| crystal | symmetry | system | theory | remark | result | lab value |
|---|---|---|---|---|---|---|
| Ti3Rh6Fe2Ni | C2/m | - | PET-OMat-S (machine-learned potential) | - | E_f -0.5 eV/atom | - |
| Ga₄CuMnSc₂ | Amm2 | - | DFT (LDA) | doubtful: it includes the strain energy of another functional's geometry | E_f -0.4 eV/atom | - |
| Hg₂Zn₂SSe₃ | P3m1 | (0001)-plane biaxial strain: +1.6% | PBEsol+U | - | strain energy per atom 3.499 meV atom⁻¹; mean in-plane stress σ∥ (positive = tensile) 1.515 GPa | - |
| CoLa | P6₃/mmc | (0001)-plane biaxial strain: +1% | MACE-MPA-0 (machine-learned potential) | - | strain energy per atom 1.679 meV atom⁻¹; mean in-plane stress σ∥ (positive = tensile) 1.208 GPa | - |
| CaBiF6 | C2/m | - | r²SCAN+D3(BJ) | - | a 5.599 Å; unit cell dimension c 5.570 Å; ρ 4.821 g/cc; mean nearest-neighbor separation 2.149 Å; ∠(a, c) of the conventional cell 100.7 ° | - |
| Pb₄Pd₄La₃ | Immm | - | DFT (r2SCAN) | - | ρ 9.859 g/cc; mean nearest-neighbor separation 2.862 Å; a 4.163 Å; b-axis length 4.914 Å; unit cell dimension c 27.52 Å; average first-shell bond length around the Pb site 2.769 Å | - |
| Sn₂Co₄Fe₃ | P3̄m1 | - | hybrid DFT (HSE06) | - | net spin moment 1.8 μB/atom | - |
| C6Br4O6Ru2 | C2/m | +1.2% shear strain between [100] and [010] | r²SCAN0+SOC | - | computed bandgap energy 4.5 eV | - |
| AgTiGe₂ | P4/nmm | - | hybrid DFT (HSE06) | - | frequency of the lowest Γ-point optical mode (negative values denote imaginary frequencies) 48.25 cm-1 | - |
| PdFe₇ | I4/mmm | - | EAM (force field) | - | volume per atom 12 A^3/atom | - |
| Al₄NBi₃ | Amm2 | at p = 4 GPa | PET-OMat-S (machine-learned potential) | - | volume per atom 21 A^3/atom | - |
| hexagonal SrNiO3 | P63/mmc | +0.8% biaxial strain in the (11-20) plane | DFT (r2SCAN) | - | strain energy per atom 1.178 meV atom⁻¹; mean in-plane stress σ∥ (positive = tensile) 1.967 GPa | - |
| Pt₂V₂Se₅Te₃ | P3m1 | spin polarisation off | mBEEF | doubtful: it includes the strain energy of another functional's geometry | energy relative to the ferromagnetically initialized configuration 501.5 meV per V atom | - |
| Cs4Ag2AsSb | Amm2 | - | DFT (r2SCAN) | - | E_f -0.5 eV/atom | - |
| Sr2Zn4Ga3Sn | P-4m2 | at 6 GPa | PET-MAD-S 1.6 (machine-learned potential) | - | volume per atom 19 A^3/atom | - |
| C₂HgN₂Se₂ | P2₁/c | -2% uniaxial strain parallel to [010] | HSE06+D3 | - | maximum first-shell bond length around selenium 1.820 Å; average transverse strain 0.518 % | - |
| Ir₄ScMg | F4̄3m | +1% uniaxial strain parallel to [111] | DFT (r2SCAN) | - | volume per atom 17 A^3/atom | - |
| C₈H₄N₂S₂ | P2₁/c | - | evGW0@PBEsol | - | computed bandgap energy 5.2 eV | - |
| VWTe₄ | Cm | - | rev-vdW-DF2 | doubtful: it includes the strain energy of another functional's geometry | E_f -0.2 eV/atom | - |
| Ti4GeSe10 | P-3m1 | - | GFN1-xTB (tight binding) | - | density of states within about 0.4 eV of the Fermi energy 1.512 states/eV per atom | - |
| NaCrTe2 | R-3m | on the lattice of AgCrTe2 | hybrid DFT (HSE06) | - | net spin moment 0.8 μB/atom | unstrained NaCrTe2 (P-3m1): saturation moment per atom 0.65 μB (single crystal, in a saturating field, 2 K, SQUID magnetometry) |
| Ca6SbP5 | P31m | - | B3PW91 | - | computed smallest valence-to-conduction band gap at the same k-point 2.103 eV | - |
| CoRuMoNb | F4̄3m | +2.4% uniaxial strain parallel to [111] | DFT-PBEsol | - | a 6.087 Å; ρ 10.28 g/cc; mean nearest-neighbor separation 2.571 Å; min. Mo–1NN distance 2.560 Å; maximum first-shell bond length around molybdenum 2.873 Å; average transverse strain -1.016 % | - |
| Pb₂HgBa₄ | R3̄m | at the lattice parameters of Sr₄HgPb₂ | hybrid DFT (HSE06) | - | computed bandgap energy 0.3 eV | - |
| AuCl₃ | P2₁/c | - | r²SCAN+D3(BJ) | - | CBM effective mass 1.88 m_e | - |
| InAl₇Ir₂Ba₂ | P2/m | - | hybrid DFT (HSE06) | - | E_f -0.6 eV/atom | - |
| Ga₂HgHf | P4/mmm | - | DFT (r2SCAN) | without LO-TO splitting | highest Γ-point phonon frequency 186 cm-1 | - |
| GaAlNb₆C₂ | Amm2 | (010)-plane biaxial strain: +3% | DFT-PBEsol | - | volume per atom 15 A^3/atom | - |
| VWNb₂O₈ | Cmmm | - | DFT-PBEsol | not the ground state | density of states within about 0.4 eV of the Fermi energy 0.509 states/eV per atom; spin polarization around the Fermi energy 13.73 % | - |
| Co₄NbMn | F4̄3m | - | DFT-PBEsol | - | density of states within about 0.2 eV of the Fermi energy 1.133 states/eV per atom; spin polarization around the Fermi energy -45.36 %; largest local magnetic moment (spin contribution) 3.229 μ_B | - |
| Ti₃La₄O₁₂ | R3̄ | (0001)-plane biaxial strain: +1.6% | PBE0 | - | computed smallest valence-to-conduction band gap at the same k-point 5.116 eV | unstrained Ti3La4O12 (R-3): band gap 3.9 eV (powder, diffuse reflectance) |
| Ca₄As₂BrI | R3̄m | - | DFT (r2SCAN) | - | C13 18.29 GPa; C33 53.12 GPa; C44 18.21 GPa; Voigt-Reuss-Hill Poisson ratio ν_VRH 0.241; polycrystalline longitudinal elastic wave velocity vl 4.182 km s⁻¹; transverse wave speed cT in a polycrystalline solid 2.442 km s⁻¹ | - |